Crystal; Space group; Case; experimental value; Theory; Remark; Calculated band gap [eV]
TiReS2TeSe; P3m1, no. 156; 1 + 1 superlattice; -; rev-vdW-DF2; -; 0.00
ordered Rb0.5K0.5Cl; P4/mmm, no. 123; 1 + 1 superlattice; -; HSE06; -; 6.12
CsKNa2Au4; Pmmm; 2 + 2 superlattice; -; PBE; -; 0.00
WSeTe; -; freestanding sheet, two layers, turned 180°, Se over Te; -; HSE06@PBE; -; 1.32
ordered Ga0.5Al0.5N; Pmn21, no. 31; -; -; GW (G₀W₀@PBE); -; 4.11
ordered Hg0.5Mg0.25Zn0.25S; P3m1, no. 156; 1 + 1 superlattice; -; optB88-vdW; -; 0.58
ordered InP0.5Sb0.25As0.25; Pmm2, no. 25; 2 + 2 superlattice; -; LDA; -; 0.00
SiGeN2O; Cm, no. 8; 2 + 2 superlattice; -; PBEsol0; -; 5.43
B-α CsSnI3; -; -; -; HSE06@PBE; -; 0.96
CrPI; -; freestanding sheet; -; HSE06; -; 0.00
ordered InAs0.25P0.25Sb0.5; Pm, no. 6; 1 + 1 superlattice; -; AM05; -; 0.00
ordered In0.5Ga0.5P0.5As0.5; Pm, no. 6; -; -; LDA; doubtful: the gap is so narrow that the bands may be crossed or inverted; 0.13
ordered YTa0.5Nb0.5O4; P-4m2, no. 115; 2 + 2 superlattice; -; optB88-vdW; -; 1.99
cubic CsPbBr3; -; -; -; PBE+D3(BJ); -; 1.52
ordered In0.5Al0.5As; R3m, no. 160; -; -; PBEsol; -; 0.28
CuRh; R-3m, no. 166; 2 + 2 superlattice; -; rSCAN; -; 0.00
rock-salt CrN; Fm-3m, no. 225; -; -; vdW-DF-C09; not the ground state; 0.00
MoS2; -; freestanding sheet, two layers, parallel, S over S; -; LDA; -; 1.55
TiMoGe2; P-6m2; -; -; rSCAN; -; 0.00
PbBr2; -; freestanding sheet, two layers, parallel, Br over Pb; -; HSE06@PBE; -; 3.51
AlGaO3; Cm, no. 8; 2 + 2 superlattice; AlGaO3 (alloy, R-3c): band gap = 6.45 eV (film, XPS energy-loss onset); PBEsol; -; 3.02
Ag5CuSn2; Pmm2; -; -; PW91; -; 0.00
ordered In0.5Ga0.5S0.25Se0.75; P3m1, no. 156; -; -; rVV10; -; 0.30
vacancy-ordered double perovskite Cs2WCl6; -; -; -; r²SCAN; -; 0.00
Co4NiPtCu2; P2/m, no. 10; 1 + 1 superlattice; -; LDA; -; 0.00
vacancy-ordered double perovskite Cs2SnBr6; -; -; -; LDA; -; 1.22
CoO2; -; freestanding sheet, two layers, turned 180°, O over O; -; r2SCAN+D3(BJ); -; 0.00
CuI; -; freestanding sheet, two layers, turned 180°, I over a hollow; -; PBEsol+D3(BJ)+SOC; -; 1.49
ferroelectric LiTaO3; R3c; -; band gap = 4.7 eV; r²SCAN; -; 4.32
FeNiSeTe; P-6m2, no. 187; 2 + 2 superlattice; -; PBE; -; 0.00
In2AlGaAs4; Pm; 1 + 1 superlattice; -; HSE06; -; 1.14
CsSnBr2Cl; P4/mmm, no. 123; -; CsSnBr2Cl (alloy, Pm-3m): band gap = 2.1 eV (diffuse reflectance); r²SCAN; -; 0.69